Formula & Space group & Case & Method & Remark & Magnetic moment [μB per atom] & observed \\
\hline
MnCoPt$_2$Ni$_2$ (001) & P2/m & 12.7 Å thick film & DFT-LDA & - & 1.19 & - \\
Cs$_4$RuO$_4$ & - & (010) surface slab, thickness: approx. 13 Å, indexing: ordered cell & HISS & - & 0.22 & - \\
LaMnFeSi$_2$ (100) & I$\bar{4}$m2 & 5.9 Å thick film & r2SCAN meta-GGA & - & 1.14 & - \\
Mg$_2$Cr$_2$O$_7$ & - & (110) surface slab, thickness: approx. 15 Å, indexing: ordered cell & r2SCAN meta-GGA & - & 0.18 & - \\
VMoF$_6$ (10$\bar{1}$0) & R$\bar{3}$ & 4.5 Å thick film & r2SCAN meta-GGA & - & 0.62 & - \\
PuSi (001) & Pnma & 5.6 Å thick film & r2SCAN meta-GGA & - & 3.00 & - \\
MnFeAl$_2$ & I$\bar{4}$m2 & - & TASK & - & 1.36 & MnFeAl2 (alloy, Pm-3m): saturation moment per atom = 0.4725 μB (5 K, vibrating sample magnetometry) \\
Pt$_7$Ni$_2$ & - & (11$\bar{2}$0) surface slab, ≈7-Å-thick layer, film plane {211} in the underlying cubic frame, outermost Pt exchanged for Pd & HSE06 hybrid DFT & - & 0.60 & - \\
MoFePtNi & - & (100) surface slab, ~7 Å thick, outermost Fe replaced by Ru & optPBE-vdW & doubtful & 0.22 & - \\
TiMnCoGe (110) & F$\bar{4}$3m & 4.1 Å thick film & r2SCAN meta-GGA & doubtful & 0.89 & - \\
K2IrCl2Br4 & C2/m & - & WC & - & 0.10 & - \\
Ir4CoAl5 & P4/mmm & (110) surface, 4.2 Å film & r2SCAN meta-GGA & - & 0.14 & - \\
CoNi3 & P4/mmm & (110) surface, 3.5 Å film & DFT (PBEsol) & - & 0.99 & - \\
Mn$_6$Co$_5$Ni (001) & Immm & 12.0 Å thick film & HISS & - & 2.66 & - \\
Hf$_5$VNb$_2$Co$_4$ & I4/mmm & - & HSE12s & - & 0.50 & - \\
Mo$_2$VO$_6$ & P4$_2$/mnm & - & AM05 & - & 0.13 & - \\
Ti$_4$CrWGa$_4$ & P4/m & - & PBEsol+SOC & - & 0.25 & - \\
IrCo (11$\bar{2}$0) & P$\bar{6}$m2 & 7.9 Å thick film & r2SCAN meta-GGA & - & 1.36 & - \\
MnAuAg & I4mm & - & HSE06 hybrid DFT & - & 1.43 & - \\
FeCo$_5$ (110) & P4/mmm & 3.5 Å thick film & r2SCAN meta-GGA & - & 2.08 & - \\
inverse Heusler Fe2CoSi & F-43m & - & PBEsol+SOC & - & 1.23 & saturation moment per atom = 1.3 μB (polycrystal, 1.8 K, SQUID magnetometry) \\
Rb4IrO4 & I4/m & (100) surface, 12.2 Å film & HSE06 hybrid DFT & not the ground state & 0.33 & - \\
Y$_2$Co$_2$Sn & P2/m & - & HSE06 hybrid DFT & - & 0.42 & - \\
Mn2FeGa & - & (110) film, about 8 Å thick, with Al for the outermost Ga & HSE06 hybrid DFT & - & 2.50 & - \\